C4H12Br6O4Ta2 (P-1) | HSE12+SOC | calculated minimum vertical band gap 3.944 eV
Pb2Cd5S6Se (R3m) | HSE06 | calculated minimum vertical band gap 1.964 eV
NaBaLaBr6 (P3) | WC | calculated minimum vertical band gap 3.030 eV
TaLiSe3 (R3c) | GW (G0W0@r2SCAN) | calculated minimum vertical band gap 1.274 eV
ordered Hg0.5Zn0.5Se (Cm), +1.5% uniaxial strain along [11-20] | HSE06 | calculated minimum vertical band gap 0.707 eV | strain energy 0.710 meV atom⁻¹ | uniaxial stress (tension positive) 0.834 GPa
double perovskite UMgBa2O6, +3% biaxial strain in the (111) plane | r2SCANh | calculated minimum vertical band gap 3.283 eV
B6NP4As (P3m1), at 2.5 GPa | r2SCAN0 | calculated minimum vertical band gap 1.907 eV
Sb2S7 (P-1) | HSE06+D3(BJ) | calculated minimum vertical band gap 1.994 eV
Li2Ba2PBi (P-6m2) | PBE0 | calculated minimum vertical band gap 1.798 eV
Ca5Bi2O2 (P4/mmm), +1.2% biaxial strain in the (001) plane | RS-DDH | calculated minimum vertical band gap 1.331 eV | 50th-percentile optical transition energy 4.283 eV
AlGa3Si4O14 (P1) | HSE12s | calculated minimum vertical band gap 6.558 eV
AgRbCsP (P2_1/m) | PBEsol | calculated minimum vertical band gap 0.985 eV
ordered In0.375Ga0.5Al0.125As (Pm), +2% biaxial strain in the (010) plane | CAM-B3LYP | calculated minimum vertical band gap 2.668 eV
InGa4P4Sb (R3m) | HSE06 | calculated minimum vertical band gap 0.624 eV
ordered MoOI0.5Cl3.5 (P1), +0.75% biaxial strain in the (100) plane | TPSSh | calculated minimum vertical band gap 1.206 eV
anatase-type ZrO2 | r2SCAN+rVV10 | calculated minimum vertical band gap 4.706 eV; vs lab value: ZrO2 (monoclinic, P21/c): smallest direct gap = 5.3 eV (electron energy loss spectroscopy)